Computed values

Within ωB97X, hexagonal RbAgTe (P-6m2, No. 187) (on the lattice of CsAgTe) is found to have a computed minimum vertical band gap of 5.055 eV.
Within HSEsol, cubic TiNbMoCu (F-43m, No. 216) (+1% biaxial strain in the (001) plane) is found to have a computed Eg of 0.00 eV.
rhombohedral ordered Cd0.75Mg0.25S0.75Se0.25 (R3m, No. 160) was studied in r2SCAN, where its harmonic mean of the directional hole effective masses equals 0.454 mₑ.
CsRb3Sr2Ca2As4 (Fmm2) was studied in SevenNet-l3i5 (machine-learned potential), where its Hill shear modulus equals 5.60 GPa, its VRH-averaged elastic modulus E equals 15.02 GPa, its maximum zone-centre vibrational frequency of the computational cell equals 189.8 cm⁻¹, its excess enthalpy over a mechanical mixture of P-4m2 Rb2SrCaAs2 and P-4m2 Cs2SrCaAs2 equals 1.391 meV per atom, its Poisson's ratio νH in the Hill approximation equals 0.342 and its longitudinal wave speed cL in a polycrystal equals 2.635 km/s.
Ga2AlAsSeS2 (Cm) was studied in r2SCAN, where its atomic volume equals 23.0 Å³/atom.
Within PET-OMat-S (machine-learned potential), Ni3TeO6-type ScSbMn2O6 (remark: not the ground state) is found to have a lowest optical phonon frequency at Γ (imaginary shown as negative) of 139.0 cm⁻¹.
Within vdW-DF2, rhombohedral LiAuH2 (R-3m, No. 166) is found to have a computed Eg of 1.30 eV.
hexagonal Fe3PbSi2 (P-6m2, No. 187) was studied in MACE-MPA-0 (machine-learned potential) (remark: without LO-TO splitting), where its maximum zone-center phonon frequency (no LO-TO splitting) equals 278 cm⁻¹.
orthorhombic Ti3NbN4 (Pmm2, No. 25) was studied in PBEsol (remark: without LO-TO splitting), where its maximum zone-center phonon frequency (no LO-TO splitting) equals 647 cm⁻¹.
monoclinic Ti4TaWAl6 (C2/m, No. 12) was studied in r²SCAN-L, where its DOS near EF (about ±0.4 eV) equals 0.659 states/eV per atom.
Within r2SCAN, tetragonal Sc2TiGaC (P4/mmm, No. 123) is found to have a DOS near EF (about ±0.2 eV) of 0.453 states/eV per atom.
Within LDA, cubic Ti3Cu (Pm-3n, No. 223) is found to have a lowest optical phonon frequency at Γ (imaginary shown as negative) of 136.9 cm⁻¹.
rhombohedral Sc2ZnSnO6 (R3, No. 146) was studied in rigid-ion Morse (force field), where its Hill shear modulus equals 85.52 GPa, its VRH-averaged elastic modulus E equals 220.5 GPa, its C11 equals 305.1 GPa, its C12 equals 126.4 GPa, its C13 equals 110.2 GPa and its C33 equals 269.2 GPa.
orthorhombic Sr2SnO4 (Cmce, No. 64) was studied in PBEsol, where its static dielectric constant κ equals 22.7.
Cs2ZrSe3 (Cmcm) was studied in HSE06 (remark: without LO-TO splitting), where its maximum zone-center phonon frequency (no LO-TO splitting) equals 297 cm⁻¹.
Within r2SCAN, tetragonal TaNi3Al2 (P4/mmm, No. 123) (on the lattice of TaIr3Al2) is found to have a DOS near EF (about ±0.2 eV) of 0.807 states/eV per atom, a directionally averaged bare plasma frequency of 5.852 eV, an ωp (basal plane) of 6.165 eV, a Drude plasma frequency for light polarized along c of 5.169 eV, a ρ0λ averaged over transport directions of 7.225 10⁻¹⁶ Ω m² and a (ρλ)_ab of 6.302 10⁻¹⁶ Ω m².
Within BEEF-vdW, hexagonal Zr3Rh2NiGa3 (P-62m, No. 189) is found to have a DOS near EF (about ±0.2 eV) of 0.570 states/eV per atom.
Ba4Se2BrCl3 (Cm) was studied in PBEsol, where its static dielectric constant κ equals 10.1.
Within LAK, Hf6PtAl2 (P-62m) is found to have an atomic volume of 20.7 Å³/atom.
Within PBEsol, monoclinic Li2YScSe2S2 (P2/m, No. 10) is found to have a harmonic mean of the directional hole effective masses of 0.530 mₑ, a Hill shear modulus of 32.89 GPa, a VRH-averaged elastic modulus E of 81.13 GPa, a maximum zone-centre vibrational frequency of the computational cell of 335.2 cm⁻¹, an excess enthalpy over a mechanical mixture of P2/m Li2YScSe4 and P2/m Li2YScS4 of 3.971 meV per atom and a Poisson's ratio νH in the Hill approximation of 0.233.
Measurements on LuTaO4 (P2/c) find a volume of 11.92 Å³/atom (diffraction). Within r2SCAN, tetragonal LuTaO4 (I4_1/a, No. 88) is found to have an atomic volume of 11.9 Å³/atom.
When unstrained InGaZnO4 (R-3m) is measured, the band gap is 3.5 eV (single crystal). Within optPBE-vdW, rhombohedral InGaZnO4 (R3m, No. 160) (+2% biaxial strain in the (0001) plane, other dimensions held) is found to have a computed minimum vertical band gap of 0.996 eV.
Within HSE06, hexagonal Ti3W3Ge2Si (P-62m, No. 189) is found to have a lowest optical phonon frequency at Γ (imaginary shown as negative) of 116.4 cm⁻¹.
Within r²SCAN+rVV10, tetragonal BeCu2GeTe4 (I-42m, No. 121) is found to have a heat of formation of -0.17 eV per atom.